[DD-PBE0] zincblende CdS: calculated widest gap near the Fermi level = 2.078 eV, calculated gap between filled and empty levels = 2.078 eV; vs experiment: band gap 2.42 eV (sphalerite, 298 K)
[HSE06+D3] PtSSe (space group Cm): lattice constant a = 21.71 Å, lattice constant b = 3.622 Å, lattice constant c = 6.273 Å, density = 8.613 g/cm³, mean distance to the nearest neighbour = 2.417 Å, β of the conventional cell = 106.8 °
[LDA] MoIr3Co2 (space group P-1): density of states within about 0.4 eV of the Fermi level = 1.161 states/eV per atom, spin polarisation near the Fermi level = -10.76 %, largest spin moment on one atom = 0.692 μB
[HSE] ZnSe (11-20) surface (space group R3m), 8.0 Å film: mean distance to the nearest neighbour = 2.405 Å, distance between the film's outermost nuclei = 6.409 Å, shortest distance between two atoms = 2.381 Å
[LDA] La2Rh3Hg (space group R-3m): calculated band gap = 0.00 eV
[r²SCAN] SiS2, substitutional Ga impurity at the Si site in a sheet, 11.1% Ga (remark: doubtful): net spin moment of the cell = 0.500 μB, largest spin moment on one atom = 0.039 μB
[PET-MAD-S 1.6+D3(BJ) (machine-learned potential)] CsNa4LiBi2 (space group P3m1): elastic constant C44 = 5.91 GPa, highest zone-centre vibration of the computed cell = 222.9 cm⁻¹, energy of mixing from CsNa5Bi2 and CsLi5Bi2 in the P3m1 structure = 26.02 meV/atom, Poisson's ratio (Hill average) = 0.250, longitudinal speed of sound in a polycrystal = 2.568 km/s, transverse speed of sound in a polycrystal = 1.483 km/s
[r²SCAN] YScRhPt (space group P4mm), neutral Pt on the Rh site, 32-atom cell: mean outward shift of the defect site's first shell of neighbours = 0.015 Å, largest shift of a host atom = 0.037 Å
[HSE] CaCuBi (110) surface (space group F-43m), 7.0 Å film: ionization energy = 4.07 eV
[r²SCAN] YCuSb2 (100) surface (space group P4/nmm), 10.6 Å film: surface energy = 0.81 J/m2
[HSE12] Ru4Rh3 (space group P63/m), (0001) surface, 8.5 Å film: density of states within about 0.2 eV of the Fermi level = 0.711 states/eV per atom
[r²SCAN] Ba2Zn2AsSbF2 (space group P4mm), Au substituting for Zn, 1 in 8: substitution energy = 0.55 eV
[HSE] Lu3InS2O4 (space group P1): calculated band gap = 3.65 eV
[GGA-PBEsol] TiPd2, (001) film, about 9 Å thick, with Co for the outermost Pd: mean distance to the nearest neighbour = 2.567 Å, height between the outermost atoms = 6.728 Å, distance from a replaced site to the nearest atom of the rest of the film = 2.559 Å
[HSE] Ti3WAl2 (space group P4/mmm), neutral W monovacancy, 24-atom cell, from the pure elements (remark: doubtful: it includes the strain energy of another functional's geometry): formation energy = 2.71 eV
[revTPSS] K2Pd3Te4 (110) surface (space group Fmmm), 11.4 Å film: calculated band gap = 0.00 eV
[r²SCAN] IrNiCuAlGa2 (space group I4mm): density = 10.32 g/cm³, mean distance to the nearest neighbour = 2.534 Å, lattice constant a = 4.220 Å, lattice constant c = 17.39 Å, mean distance from Al to its 8 nearest neighbours = 2.542 Å, mean distance from Ga to its 8 nearest neighbours = 2.569 Å
[HSE12s] Sc3Zr3MnAs2 (space group P31m), neutral Mn on the As site, 27-atom cell: density of states within about 0.4 eV of the Fermi level = 0.702 states/eV per atom, spin polarisation near the Fermi level = 26.10 %, net spin moment of the cell = 7.39 μB, largest spin moment on one atom = 4.363 μB
[r2SCAN+rVV10] W4Ru6NiPt (space group P1): formation energy = 0.11 eV/atom
[SOGGA] FeCo2S4 (space group I41/amd): density of states within about 0.4 eV of the Fermi level = 0.658 states/eV per atom
[MS1] CaYPt4In2 (space group P-6m2), neutral Ca interstitial, 32-atom cell, from the pure elements (remark: doubtful: it includes the strain energy of another functional's geometry): formation energy = 0.64 eV
[PET-OMat-S (machine-learned potential)] CuAgIn2Sb2S8 (space group Imm2): bulk modulus = 62 GPa
[HSE] SrCo2N2 (space group I4/mcm), neutral interstitial B, 30-atom cell: calculated gap between filled and empty levels = 0.000 eV
[DD-r2SCANH] La2CrO6 (space group C2/c), substitutional N impurity at the O site (site 3 of 3), 1 in 24: calculated widest gap near the Fermi level = 3.266 eV, calculated gap between filled and empty levels = 3.266 eV, net spin moment of the cell = 1 μB, largest spin moment on one atom = 0.815 μB; vs experiment: undoped La2CrO6 (C2/c): band gap 2.39 eV (powder, diffuse reflectance absorption edge)
[GGA-PBEsol] Ni5GeAs2 (space group Immm): bulk modulus = 179 GPa
[r²SCAN] ordered Hf0.5Zr0.5VSe4 (space group C2/m): density of states within about 0.4 eV of the Fermi level = 0.421 states/eV per atom, largest spin moment on one atom = 1.458 μB
[r2SCAN+SOC] La3AuAl3Si2 (space group P-62m) (remark: doubtful: it includes the strain energy of another functional's geometry): formation energy = -0.68 eV/atom
[GGA-PBEsol] FeCoSi, (010) film, about 7 Å thick, with Hf for the outermost Co: mean distance to the nearest neighbour = 2.314 Å, height between the outermost atoms = 7.084 Å, distance from a replaced site to the nearest atom of the rest of the film = 2.529 Å
[r²SCAN] Sr6Pt2Au (space group P-31m): density of states within about 0.2 eV of the Fermi level = 0.481 states/eV per atom
[GGA-PBEsol] BaCu2Al, (11-20) film, about 13 Å thick (on the ordered crystal's own axes): lattice constant a = 6.137 Å, lattice constant b = 7.405 Å, mean distance to the nearest neighbour = 2.624 Å, height between the outermost atoms = 11.46 Å
[GGA-PBEsol] MgAgCl3 (10-11) surface (space group R-3), 10.7 Å film: electron affinity = 3.73 eV
[GGA-PBEsol] Sc8SnSb5 (space group I-4), Pb substituting for Sb (site 1 of 2), 1 in 10: substitution energy = 1.09 eV